First-principles data

BLYP predicts that NaLaZr2O6 (P4/mmm) (at 6 GPa) has a computed energy gap of 3.23 eV.

GGA-PBE predicts that GeSi7 (Pmm2) has a computed energy gap of 0.54 eV.

PBEsol0 gives Hg2STe (P-4m2, no. 115) (+1% uniaxial strain along [001]) a computed energy gap of 0.57 eV.

LDA predicts that CsBe2BO3F2 (R32) has a computed energy gap of 5.67 eV. When it is measured, the optical gap is 8.23 eV (UV absorption edge).

GGA-PBEsol predicts that Sr2RuFeO6 (P4/mmm, no. 123) (+1.5% uniaxial strain along [110]) has a computed energy gap of 0.00 eV.

PBE+U predicts that chalcopyrite CuInSe2 has a computed energy gap of 0.30 eV. In experiments on CuInSe2 (I-42d), the band gap is 1.05 eV (chalcopyrite, p-type).

r²SCAN predicts that VNbO4 (Cmmm, no. 65) (spins ferromagnetic) has a computed energy gap of 0.00 eV.

GGA-PBE gives Na2OsCl3Br3 (Fmm2) a computed energy gap of 0.00 eV.

RPBE predicts that Li2PbNSb (P4/mmm, no. 123) has a computed energy gap of 0.00 eV.

BLYP predicts that cubic perovskite RbZnF3 has a computed energy gap of 3.62 eV.

HSE06@PBE predicts that CaZnO2 (P3m1, no. 156) (at 0.5 GPa) has a computed energy gap of 3.14 eV.

GGA-PBE predicts that paraelectric SnPSe3 (P21/c, no. 14) (on the lattice of SnPS3) has a computed energy gap of 1.20 eV. Measurements on unstrained SnPSe3 (P21/c) find a band gap of 1.73 eV (single crystal).

PBE+D3 predicts that Ca3NAs (Pnma) has a computed energy gap of 0.85 eV.

HSE06@PBE gives a nanosheet of PbTe (on the lattice of SnTe) a computed energy gap of 1.39 eV.

GGA-PBE predicts that Ti4C3N (Pm-3m, no. 221) (+3% uniaxial strain along [001], other dimensions held) has a computed energy gap of 0.00 eV.

GGA-PBEsol gives Cr5P4I4 (P3m1, no. 156) (+3% biaxial strain in the (0001) plane) a computed energy gap of 0.00 eV.